Calculations on Ir1 Rh3 (Cmmm, #65) with r²SCAN yield a lattice constant a of 5.389 Å, a lattice constant b of 7.624 Å, a c lattice constant of 2.693 Å, a density ρ of 15.04 g/cm³ and an average nearest-neighbor distance of 2.693 Å.

Calculations on Cu2HgSiSeS2Te (Cm) (-0.5% uniaxial strain along [100]) with HSE yield a lattice constant a of 8.134 Å, a lattice constant b of 8.067 Å, a c lattice constant of 6.754 Å, a density ρ of 5.799 g/cm³, an average nearest-neighbor distance of 2.315 Å and a shortest Se nearest-neighbour distance of 2.295 Å.

Calculations on Hf1 Pt1 S1 Se3 (P3m1, #156) (under an applied pressure of 3 GPa) with r²SCAN+D3(BJ) yield a lattice constant a of 3.661 Å, a c lattice constant of 11.01 Å, a density ρ of 8.353 g/cm³, an average nearest-neighbor distance of 2.530 Å, a shortest Se nearest-neighbour distance of 2.489 Å and a d_max from Se to its first coordination shell of 2.653 Å.

Calculations on C4 Si1 Ti1 W2 (P3m1, #156) (+2% biaxial strain parallel to (0001)) with r²SCAN yield a lattice constant a of 3.267 Å, a c lattice constant of 10.81 Å, a density ρ of 8.174 g/cm³, an average nearest-neighbor distance of 1.963 Å, a shortest W nearest-neighbour distance of 1.963 Å and a d_max from W to its first coordination shell of 2.069 Å.

Calculations on Ba2 Cu1 O3 (Immm, #71) (+1% strain applied along the [001] axis) with r²SCAN yield a lattice constant a of 3.788 Å, a lattice constant b of 4.105 Å, a c lattice constant of 13.18 Å, a density ρ of 6.256 g/cm³, an average nearest-neighbor distance of 2.201 Å and a shortest Cu nearest-neighbour distance of 1.923 Å.

Calculations on Ca1 Mg5 Se6 (C2/m, #12) (+1% biaxial strain parallel to (100)) with r²SCAN yield a lattice constant a of 6.776 Å, a lattice constant b of 11.91 Å, a c lattice constant of 6.868 Å, a density ρ of 4.045 g/cm³, an average nearest-neighbor distance of 2.723 Å and a shortest Ca nearest-neighbour distance of 2.885 Å.

Calculations on Cu1 Pt3 (Cmmm, #65) with r²SCAN yield a lattice constant a of 5.446 Å, a lattice constant b of 7.734 Å, a c lattice constant of 2.747 Å, a density ρ of 18.62 g/cm³ and an average nearest-neighbor distance of 2.723 Å.

Calculations on Mo1 Nb3 W2 (P2/m, #10) (+1.5% strain applied along the [001] axis) with r²SCAN yield a lattice constant a of 2.777 Å, a lattice constant b of 4.541 Å, a c lattice constant of 8.012 Å, a density ρ of 12.20 g/cm³, an average nearest-neighbor distance of 2.745 Å and a shortest W nearest-neighbour distance of 2.707 Å.

With r²SCAN, we obtain for In1 Rh3 Zn2 (P4/mmm, #123) a lattice constant a of 3.070 Å, a c lattice constant of 9.121 Å, a density ρ of 10.71 g/cm³ and an average nearest-neighbor distance of 2.629 Å.

With r²SCAN+D3(BJ), we obtain for chromium silicon tritelluride (R3̄, #148) a lattice constant a of 6.797 Å, a c lattice constant of 20.79 Å, a density ρ of 5.545 g/cm³, an average nearest-neighbor distance of 2.520 Å, a shortest Si nearest-neighbour distance of 2.270 Å and a d_max from Si to its first coordination shell of 2.517 Å. When it is measured, a = 6.76, c = 20.67 Å (rhombohedral layered, hexagonal setting, X-ray diffraction) and the density is 5.621 g/cm³ (hexagonal, calculated from X-ray cell).

Calculations on HfTe (I41md) with r²SCAN yield a lattice constant a of 3.789 Å, a c lattice constant of 13.10 Å, a density ρ of 10.81 g/cm³ and an average nearest-neighbor distance of 2.891 Å.

Calculations on As2 Na4 Zn1 (R3̄m, #166) with r²SCAN yield a lattice constant a of 5.076 Å, a c lattice constant of 25.13 Å, a density ρ of 2.728 g/cm³ and an average nearest-neighbor distance of 2.681 Å.

Calculations on Au1 Ga2 La1 (R3̄m, #166) (-1.5% biaxial strain parallel to (0001)) with r²SCAN yield a lattice constant a of 4.290 Å, a c lattice constant of 16.49 Å, a density ρ of 9.011 g/cm³, an average nearest-neighbor distance of 2.740 Å, a shortest Ga nearest-neighbour distance of 2.604 Å and a d_max from Ga to its first coordination shell of 3.553 Å.

With r²SCAN+D3(BJ), we obtain for Mo3SSe4Te (Cm) (-3.6% biaxial strain in the (100) plane) a lattice constant a of 13.41 Å, a lattice constant b of 3.200 Å, a c lattice constant of 9.770 Å, a density ρ of 6.996 g/cm³, an average nearest-neighbor distance of 2.487 Å and a shortest Se nearest-neighbour distance of 2.502 Å.

With HSE, we obtain for SrCaAs2 (P-6m2) a lattice constant a of 4.685 Å, a c lattice constant of 6.061 Å, a density ρ of 4.000 g/cm³, an average nearest-neighbor distance of 2.832 Å and an average distance from Sr to its 6 nearest neighbors of 3.223 Å.

Calculations on Al1 Ga2 In1 Sb4 (Amm2, #38) (-3% biaxial strain parallel to (100)) with r²SCAN yield a lattice constant a of 4.512 Å, a lattice constant b of 8.570 Å, a c lattice constant of 12.14 Å, a density ρ of 5.436 g/cm³, an average nearest-neighbor distance of 2.636 Å and a shortest Al nearest-neighbour distance of 2.633 Å.

Calculations on TiSn2Se6 (C2/m) with r²SCAN+rVV10 yield a lattice constant a of 13.88 Å, a lattice constant b of 3.740 Å, a c lattice constant of 9.082 Å, a density ρ of 5.553 g/cm³, an average nearest-neighbor distance of 2.636 Å and a ∠(a, c) of the conventional cell of 105.7 °.

Calculations on In8 Ni3 Pd1 (Pm3̄m, #221) with r²SCAN yield a lattice constant a of 6.225 Å, a density ρ of 8.268 g/cm³ and an average nearest-neighbor distance of 2.685 Å.

With r²SCAN, we obtain for wurtzite boron monophosphide (P6₃mc, #186) a lattice constant a of 3.191 Å, a c lattice constant of 5.296 Å, a density ρ of 2.972 g/cm³, an average nearest-neighbor distance of 1.959 Å and an average distance from P to its 4 nearest neighbors of 1.965 Å. In the lab, BP (F-43m) shows a density of 2.9 g/cm³.

Calculations on wurtzite BeTe (P63mc) with r²SCAN yield a lattice constant a of 3.989 Å, a c lattice constant of 6.590 Å, a density ρ of 4.996 g/cm³, an average nearest-neighbor distance of 2.449 Å, a shortest Be nearest-neighbour distance of 2.449 Å and a d_max from Be to its first coordination shell of 2.461 Å. Experiment gives BeTe (F-43m) a density of 5.09 g/cm³.

With r²SCAN, we obtain for CuAu-ordered GaAlN₂ a lattice constant a of 3.140 Å, a c lattice constant of 4.425 Å, a density ρ of 4.745 g/cm³, an average nearest-neighbor distance of 1.906 Å and a shortest Ga nearest-neighbor distance of 1.951 Å.

Calculations on Cu3PS4 (Pmn21) (-0.8% biaxial strain in the (001) plane) with r²SCAN yield a lattice constant a of 7.164 Å, a lattice constant b of 6.240 Å, a c lattice constant of 6.066 Å, a density ρ of 4.285 g/cm³, an average nearest-neighbor distance of 2.150 Å and a shortest S nearest-neighbour distance of 2.075 Å. As measured, Cu3PS4 (Pmn21) has a = 7.282, b = 6.339, c = 6.075 Å (diffraction, on the paper's own axes).

Calculations on Ge3 S3 Se2 Sn2 (R3m, #160) (under an applied pressure of 2 GPa) with GGA-PBEsol yield a lattice constant a of 3.898 Å, a c lattice constant of 48.49 Å, a density ρ of 5.539 g/cm³, an average nearest-neighbor distance of 2.698 Å and an average distance from the Ge site to its 6 nearest neighbors of 2.710 Å.

Calculations on C5 Nb1 Si3 Ta1 (P3m1, #156) (under an applied pressure of 1.5 GPa) with r²SCAN yield a lattice constant a of 3.178 Å, a c lattice constant of 13.53 Å, a density ρ of 5.865 g/cm³, an average nearest-neighbor distance of 1.935 Å, a shortest Ta nearest-neighbour distance of 2.022 Å and a d_max from Ta to its first coordination shell of 2.144 Å.

With r²SCAN, we obtain for C1 N1 Ti1 V1 (R3m, #160) (under an applied pressure of 2.5 GPa) a lattice constant a of 2.955 Å, a c lattice constant of 14.56 Å, a density ρ of 5.647 g/cm³, an average nearest-neighbor distance of 2.077 Å, a shortest C nearest-neighbour distance of 2.052 Å and a d_max from C to its first coordination shell of 2.101 Å.

Calculations on Al3 Cu1 Pd2 (P3̄m1, #164) with r²SCAN yield a lattice constant a of 4.271 Å, a c lattice constant of 5.242 Å, a density ρ of 7.167 g/cm³ and an average nearest-neighbor distance of 2.597 Å.

With HSE, we obtain for Pt2 S1 Se1 (P4̄m2, #115) (-2% strain applied along the [110] axis) a lattice constant a of 3.583 Å, a c lattice constant of 6.228 Å, a density ρ of 10.41 g/cm³, an average nearest-neighbor distance of 2.354 Å, a shortest S nearest-neighbour distance of 2.335 Å and a d_max from S to its first coordination shell of 2.335 Å.

With r²SCAN+D3(BJ), we obtain for Sb2S2Se (R-3m) a lattice constant a of 3.934 Å, a c lattice constant of 28.21 Å, a density ρ of 5.095 g/cm³, an average nearest-neighbor distance of 2.729 Å, a shortest Se nearest-neighbour distance of 2.975 Å and a d_max from Se to its first coordination shell of 2.975 Å.

Calculations on Cr1 Ti2 (Cmcm, #63) (-1.5% biaxial strain parallel to (001)) with r²SCAN yield a lattice constant a of 3.022 Å, a lattice constant b of 12.63 Å, a c lattice constant of 4.661 Å, a density ρ of 5.515 g/cm³, an average nearest-neighbor distance of 2.420 Å and a shortest Cr nearest-neighbour distance of 2.414 Å.

Calculations on Li3NbO4 (I4/mmm) with r²SCAN yield a lattice constant a of 4.106 Å, a c lattice constant of 8.421 Å, a density ρ of 4.157 g/cm³, an average nearest-neighbor distance of 2.002 Å, a shortest O nearest-neighbour distance of 1.911 Å and a d_max from O to its first coordination shell of 2.300 Å.

With r²SCAN, we obtain for Pd2 Ta1 (Immm, #71) (+2.4% biaxial strain parallel to (001)) a lattice constant a of 2.943 Å, a lattice constant b of 3.933 Å, a c lattice constant of 8.283 Å, a density ρ of 13.64 g/cm³, an average nearest-neighbor distance of 2.757 Å and a shortest Ta nearest-neighbour distance of 2.765 Å. Experiment gives Pd2 Ta1 (Immm) a = 2.896, b = 3.79, c = 8.397 Å (diffraction, on the paper's own axes).

Calculations on SrAlF6 (Fm-3m) with r²SCAN yield a lattice constant a of 8.411 Å, a density ρ of 2.552 g/cm³, an average nearest-neighbor distance of 1.870 Å, a shortest F nearest-neighbour distance of 1.792 Å and a d_max from F to its first coordination shell of 1.792 Å.